Computed values

DFT (LDA) predicts that IrRuSe4 (P21/c) has a V/N of 17.7 Å3/atom. SevenNet-0 (machine-learned potential) gives MnFeNi2 (Pmmm) (remark: not the ground state) a V/N of 11.4 Å3/atom. PET-MAD-S 1.6+D3(BJ) (machine-learned potential) gives rhombohedral Sb2Se3 a V/N of 27.1 Å3/atom. Measurements on Sb2Se3 (Pnma) find a volume of 27.09 Å³/atom (diffraction). GFN1-xTB (tight binding) gives zinc-blende GaP (F-43m) a V/N of 22.5 Å3/atom. Experimentally, it has a volume of 20.24 Å³/atom (diffraction). MACE-MPA-0 (machine-learned potential) gives ordered ScGa0.5Al0.5 (#65) a V/N of 19.2 Å3/atom. DFT (PBE) predicts that ordered Al0.75Ga0.25N (#6) has a V/N of 10.9 Å3/atom. PBE+D3(BJ) gives Ti2ZrSe4Te2 (#12) a V/N of 23.4 Å3/atom. rVV10 predicts that HfSnSe2Te2 (#10) has a V/N of 30.6 Å3/atom. r²SCAN+D3(BJ) predicts that hexagonal antiperovskite BiBa3N has a V/N of 33.5 Å3/atom. DFT (r2SCAN) gives TiPdSi2 (#26) a V/N of 14.8 Å3/atom. SevenNet-0 (machine-learned potential) gives LaLuRh6B4 (#191) a V/N of 13.5 Å3/atom. DFT (PBEsol) predicts that ordered Hf0.75Ti0.25O2 (#121) has a V/N of 10.8 Å3/atom. DFT (LDA) predicts that cubic InP (#216) has a V/N of 24.7 Å3/atom. Measurements on it find a volume of 25.41 Å³/atom (diffraction). DFT (PBEsol) gives HfTiSnSiO8 (I-4m2) a V/N of 11.3 Å3/atom. DFT (PBE) predicts that InGaAl2N4 (P4mm) has a V/N of 10.7 Å3/atom. MACE-MPA-0 (machine-learned potential) predicts that NiAs-type CrSb (P63/mmc) has a V/N of 21.2 Å3/atom. In the lab, CrSb (P63/mmc) shows a volume of 19.88 Å³/atom (diffraction). DFT (r2SCAN) predicts that Sc3AlN4 (P2/c) has a V/N of 10.7 Å3/atom. MACE-MPA-0 (machine-learned potential) gives rock-salt TiC (Fm-3m) a V/N of 10.2 Å3/atom. When it is measured, the volume is 10.13 Å³/atom (diffraction). DFT (PBE) predicts that CsCl-type LaZn (Pm-3m) has a V/N of 26.7 Å3/atom. In the lab, LaZn (Pm-3m) shows a volume of 26.37 Å³/atom (diffraction). DFT (PBEsol) predicts that NaNbO3 (#161) has a V/N of 11.9 Å3/atom. When it is measured, the volume is 11.93 Å³/atom (84 K, diffraction). DFT (PBE) gives InAlAsBi (#160) a V/N of 31.3 Å3/atom. DFT (LDA) gives PdPb2 (#140) a V/N of 22.7 Å3/atom. In experiments on it, the volume is 22.95 Å³/atom (diffraction). GFN1-xTB (tight binding) predicts that Ga2Al3P2As3 (Cm) has a V/N of 22.1 Å3/atom. DFT (PBE) predicts that ordered Ta0.5Nb0.5C (#123) has a V/N of 11.3 Å3/atom.